Computed values

We ran r2SCAN+rVV10 on InScRb2Cl6 (Fm-3m, #225) and found that its formation energy is -2.12 eV/atom.

When LiKB2O3F2 (R32, #155) is calculated with r²SCAN, the volume is 10.9 Å³/atom.

Measurements on ZrIn2 (I41/amd) find a formation enthalpy of -114.6 kJ/mol (298 K, drop solution calorimetry in liquid aluminium). We ran r²SCAN on ZrIn2 (I41/amd) and found that its formation energy is -0.40 eV/atom.

We ran r2SCAN+rVV10 on AgNaO2 (Cmcm, #63) and found that its bulk modulus is 55 GPa.

We ran r²SCAN on FeScSi (Pnma, #62) and found that its spin polarisation of a current along its best direction is 0.0 %, its largest altermagnetic splitting is 0.00 eV, its mean altermagnetic splitting is 0.000 eV and its lead of the best altermagnetic order over the best other is -5.8 meV per magnetic atom.

When Co2TeO6 (P21/c) is calculated with r2SCAN+U+rVV10, the density is 5.95 g/cm³ and the energy above competing phases is 98 meV/atom.

We ran HSE on beta-Rb2C2O4 and found that its computed least direct gap is 4.75 eV and its density is 3.25 g/cm³.

Measurements on CoO (Fm-3m) find a density of 6.438 g/cm³ (298 K). We ran r2SCAN+U on zinc-blende CoO and found that its density is 5.25 g/cm³.

We ran r2SCAN+U on Li4AgFeCl8 (C2/m) and found that its density is 2.89 g/cm³ and its energy above competing phases is 48 meV/atom.

When InMg3NaTe5 (P21, #4) is calculated with r2SCAN+rVV10, the density is 4.02 g/cm³, the energy above competing phases is 22 meV/atom and the cohesive energy is 3.06 eV/atom.

When Zr8H9 (F-43m) is calculated with GGA-PBEsol, the formation energy is -0.45 eV/atom.

In the lab, Li2TiO3 (A) shows a formation enthalpy of -1670.7 kJ/mol (298 K). When Li2TiO3 (C2/c) is calculated with r²SCAN, the formation energy is -2.87 eV/atom.

We ran r2SCAN+U on AgMoF8 (P42/m) and found that its magnetic moment is 0.00 μB/atom.

We ran HSEsol on BaZnS2 (P3121) and found that its formation energy is -1.61 eV/atom.

We ran r2SCAN+rVV10 on Zr2HfO5Te (Pmmn, #59) and found that its volume is 13.8 Å³/atom.

We ran HSEsol on AcCsSiS4 (P212121, #19) and found that its computed band gap is 4.01 eV.

We ran r2SCAN+rVV10 on V2RuBeP2 (P-4m2) and found that its formation energy is -0.71 eV/atom.

We ran GGA-PBE on Ti4N5 (C2/m, #12) and found that its formation energy is -1.49 eV/atom.

We ran r2SCAN+rVV10 on HgZnTeCl2 (P21/m) (no spin) and found that its formation energy is -0.83 eV/atom.

When CrSe2O6 (P-3, #147) is calculated with r²SCAN, the volume is 14.1 Å³/atom.

We ran r2SCAN+rVV10 on LaBa2NaTe4 (I-42d, #122) (no spin) and found that its density is 5.36 g/cm³ and its cohesive energy is 4.17 eV/atom.

When MgRb2SiS4 (C2, #5) is calculated with r2SCAN+rVV10, the density is 2.61 g/cm³, the energy above competing phases is 31 meV/atom and the cohesive energy is 3.96 eV/atom.

When TaBr4F (I4/m, #87) is calculated with r2SCAN+rVV10, the density is 5.12 g/cm³ and the cohesive energy is 4.03 eV/atom.

When CrB2O4 (P21/c, #14) is calculated with r²SCAN, the formation energy is -2.34 eV/atom.